Simulation summary

tetragonal manganese nickel nitride Mn2Ni2N (I4/mmm) was studied in GGA-PBE, where its volume equals 10.7 Å3/atom.

Within GGA-PBE, orthorhombic Hf-Ti-Ni compound Hf3TiNi2 (Fmm2) is found to have a formation energy of -0.30 eV/atom.

Within r²SCAN, Li6NBr3 (I4/m) is found to have a formation energy of -1.22 eV/atom.

Within HSE, hexagonal sodium rhodium sulfide NaRhS2 (P63/mmc) is found to have a calculated band gap E_g of 2.00 eV.

monoclinic LiFeSiO4 (Pc) was studied in GGA-PBE, where its D_calc equals 2.92 g cm⁻³, its decomposition energy (negative if stable) equals 68 meV per atom and its cohesive energy per atom equals 5.45 eV/atom.

orthorhombic potassium cobalt telluride K2CoTe2 (Ibam) was studied in PBEsol+U, of the electrons alone, at long wavelengths, where its refractive index (RI) equals 2.381 and its Δn equals 0.537.

Within r²SCAN, Ag2MgF6 (P21/c) is found to have a formation energy of -2.11 eV/atom.

Within r²SCAN, Ti3Co5B2 (P4/mbm) is found to have a D_calc of 7.09 g cm⁻³.

Within r²SCAN, Ta3C2 (Cmcm) is found to have a formation energy of -0.51 eV/atom.

Within r2SCAN+U, rhombohedral manganese rhodium oxide MnRhO3 (R-3) is found to have a D_calc of 6.44 g cm⁻³, a decomposition energy (negative if stable) of 43 meV per atom and a density of states at the Fermi level of 0.34 per eV per atom.

Within r2SCAN+rVV10, AgPbSbSe3 (Cm) is found to have a magnetic moment per atom of 0.00 Bohr magnetons per atom.

Within r2SCAN+rVV10, trigonal potassium vanadium tungsten bromide KVWBr6 (P312) is found to have a maximum local magnetic moment of 2.51 μ_B, a saturation magnetisation μ_0M_s of 0.00 T and an energy gain of the FM state over the most stable alternative spin configuration of -8.3 meV per magnetic atom.

behierite (TaBO4) was studied in r²SCAN, where its thermal pressure coefficient at 300 K (r2SCAN) equals 2.63 MPa/K.

triclinic MgFeO2(OH)2 (P1) was studied in r2SCAN+rVV10, where its magnetic moment per atom equals 0.00 Bohr magnetons per atom.

Within GGA-PBE, hexagonal lanthanum zinc germanide LaZnGe (P63/mmc) is found to have a formation energy of -0.69 eV/atom.

trigonal NiSeI (P3m1) was studied in r2SCAN+rVV10, where its volume equals 22.5 Å3/atom.

tetragonal cesium zinc tin arsenide Cs2Zn3SnAs4 (P42/mcm) was studied in HSE, where its calculated lowest direct bandgap equals 0.42 eV.

tetragonal Be(OCN)2 (P-4m2) was studied in r2SCAN+rVV10, where its volume equals 11.4 Å3/atom.

Within r2SCAN+rVV10, Os2OCl8 (P-1) is found to have a decomposition energy (negative if stable) of 12 meV per atom.

Within GGA-PBE, Li3Mg3GaGe2 (P-62m) is found to have a volume of 17.9 Å3/atom.

Within r2SCAN+rVV10, cubic rubidium lithium lanthanum bromide Rb2LiLaBr6 (Fm-3m) is found to have a calculated band gap E_g of 4.46 eV.

monoclinic rubidium arsenide Rb3As7 (Cm) was studied in HSEsol, where its volume equals 35.6 Å3/atom. When Rb3As7 (P21/c) is measured, the volume is 33.38 Å³/atom (diffraction).

tetragonal Cs-Ca-Bi compound CsCaBi (P4/nmm) was studied in GGA-PBE, where its magnetic moment per atom equals 0.00 Bohr magnetons per atom.

Within GGA-PBE, triclinic lithium manganese oxide Li10Mn2O7 (P-1) is found to have a D_calc of 2.67 g cm⁻³, a decomposition energy (negative if stable) of 68 meV per atom and a cohesive energy per atom of 4.13 eV/atom.

hexagonal W-Rh compound WRh3 (P63/mmc) was studied in r²SCAN, where its magnetic moment per atom equals 0.00 Bohr magnetons per atom.

Within GGA-PBE, cubic titanium manganese nitride Ti3MnN (Pm-3m) is found to have a D_calc of 5.12 g cm⁻³, a decomposition energy (negative if stable) of 147 meV per atom, a cohesive energy per atom of 5.74 eV/atom and a density of states at the Fermi level of 0.72 per eV per atom.

cubic rubidium thallium scandium fluoride RbTl2ScF6 (Fm-3m) was studied in HSE, where its calculated lowest direct bandgap equals 6.03 eV.

Within r²SCAN, cubic yttrium copper nickel oxide YCu3Ni4O12 (Im-3) is found to have a D_calc of 6.41 g cm⁻³, a decomposition energy (negative if stable) of -12 meV per atom, a cohesive energy per atom of 4.73 eV/atom and a density of states at the Fermi level of 0.17 per eV per atom.

monoclinic nickel iron oxide Ni3Fe2O6 (C2/m) was studied in r2SCAN+U, where its volume equals 9.9 Å3/atom.

orthorhombic nickel sulfide Ni3S2 (Cmcm) was studied in r²SCAN, where its maximum local magnetic moment equals 0.73 μ_B, its saturation magnetisation μ_0M_s equals 0.00 T, its Fermi-level spin polarization magnitude equals 0.0 % and its energy gain of the FM state over the most stable alternative spin configuration equals -41 meV per magnetic atom.

Within r²SCAN, orthorhombic barium lead copper oxide BaPbCu4O6 (C2221) is found to have a maximum local magnetic moment of 0.58 μ_B, a saturation magnetisation μ_0M_s of 0.00 T and an energy gain of the FM state over the most stable alternative spin configuration of -79 meV per magnetic atom.

HeNiF3 (Fm-3m) was studied in r2SCAN+U, where its magnetic moment per atom equals 0.20 Bohr magnetons per atom.